AgCu2Au (#156) by PBEsol -> formation energy from the elements 0.07 eV/atom
MnFeCoNi2 (#6), 1/1 SL by MEAM (force field) -> cell volume per atom 11.4 Å³ per atom
ordered PdSi0.5Ge0.5 (#26), 1/1 SL by PET-OMAD-S (machine-learned potential) -> formation energy from the elements -0.56 eV/atom
WVN2 (Pmma) by PET-OMat-S (machine-learned potential) -> formation energy from the elements -0.69 eV/atom
Hf3CN (R-3) by PBEsol (remark: doubtful) -> formation energy from the elements -1.18 eV/atom
Cd3SSeTe (#8) by PET-OMat-S (machine-learned potential) -> polycrystalline shear modulus in the Voigt-Reuss-Hill approximation 15.14 GPa, aggregate Young's modulus Y (VRH) 40.68 GPa, highest phonon frequency at q = 0 for the cell used in the calculation 248.5 cm⁻¹
strontium titanium trioxide (#99) by LDA+U -> electron effective mass m* 0.63 m_0; vs experiment: SrTiO3 (Pm-3m): electron mass 1.5 mₑ (a cyclotron mass, at a low temperature, by quantum oscillations, on electron-doped single crystals)
FeCoSb2PS (#6), 2/2 SL by PBEsol -> crystal density 7.205 g/cm3, average nearest-neighbor distance 2.313 Å, a 5.033 Å, b 3.269 Å, lattice constant c 11.80 Å, cell angle beta (conventional cell) 90.47 deg
Al4P3N (#38) by LDA -> crystal density 2.589 g/cm3, average nearest-neighbor distance 2.132 Å, a 3.640 Å, b 7.349 Å, lattice constant c 10.30 Å, avg. NN distance (Al) 2.071 Å
Fe2Co2NiPd (#156), 2/2 SL by EAM (force field) -> cell volume per atom 12.0 Å³ per atom
MoS2, sheet, two layers, parallel, S over S by LDA -> theoretical energy gap 1.50 eV
FeCuNi2 (#10) by LAK -> DOS within ~0.4 eV of EF 0.611 states/eV per atom, spin polarization near EF -57.62 %, maximum spin magnetic moment on a single atom 3.114 μB
Bi2AlRuO6 (#146), 1/1 SL by r2SCAN -> net spin moment 0.10 μ_B/atom
hafnium(IV) sulfide, two-dimensional structure, bilayer, 180° twist, S on top of S by LDA -> CBM depth below vacuum 5.52 eV
bulk Janus 3R-MoSSe by r2SCAN+rVV10 -> cell volume per atom 19.3 Å³ per atom
K2SnGeSb2 (P3m1), 2 + 2 superlattice by PBEsol -> theoretical energy gap 0.18 eV
ordered KCl0.5I0.5 (#166) by PBEsol+D3(BJ) -> formation energy from the elements -1.96 eV/atom
ordered ZrS0.5Se1.5 (#164) by rVV10 (remark: doubtful) -> DOS within ~0.4 eV of EF 0.267 states/eV per atom
BiSbTe3, two-dimensional structure, 2L, θ = 180°, Te aligned over a deeper Te atom by PET-OMAD-S+D3(BJ) (machine-learned potential) -> interlayer binding energy Eb of the two sheets 0.689 J/m2
TaInS2 (#187) by AM05 -> DOS within ~0.4 eV of EF 0.337 states/eV per atom
ordered In0.25Ga0.5Al0.25As (#6) by PBEsol -> a 7.066 Å, b 4.082 Å, lattice constant c 7.079 Å, crystal density 5.009 g/cm3, average nearest-neighbor distance 2.474 Å, cell angle beta (conventional cell) 109.4 deg
Bi2Se3, sheet, two layers, turned 180°, Se over Se by HSE06 -> CBM depth below vacuum 4.89 eV
Hf2SnSiO8 (Pc), 2 + 2 superlattice by SevenNet-l3i5+D3(BJ) (machine-learned potential) -> cell volume per atom 11.2 Å³ per atom
ZrNbHfCN2 (#59), 2/2 SL by PBE -> DOS within ~0.4 eV of EF 0.305 states/eV per atom
InAlGaN3 (#25), 1/1 SL by PET-MAD-S 1.6 (machine-learned potential) -> formation energy from the elements -0.78 eV/atom
titanium(IV) selenide, two-dimensional structure, 180°-twisted bilayer, Se-on-Ti stacking by MS2 -> DOS within ~0.2 eV of EF 0.247 states/eV per atom
ZrTiNbN3 (P3m1) by LDA (VWN) -> DOS within ~0.4 eV of EF 0.394 states/eV per atom
Fe2CuPtNi4 (P2/m), 1 + 1 superlattice by PBEsol (remark: doubtful: it includes the strain energy of another functional's geometry) -> formation energy from the elements 0.01 eV/atom
BaSrCuO2Br (#160), 1/1 SL by PBE+D3(BJ) (remark: doubtful) -> harmonic mean of the directional hole effective masses 7.090 m_0
Sb2Se2Te, two-dimensional structure, parallel bilayer, Se-on-Te stacking by PBE+D3(BJ) (remark: doubtful) -> ionization energy 4.46 eV
CdZnSeTe (P3m1) by PBE (remark: doubtful: it includes the strain energy of another functional's geometry) -> formation energy from the elements -0.61 eV/atom
Ga2SeS, sheet, two layers, parallel, S over Ga by HSE06@PBE (remark: doubtful) -> ionization energy 5.90 eV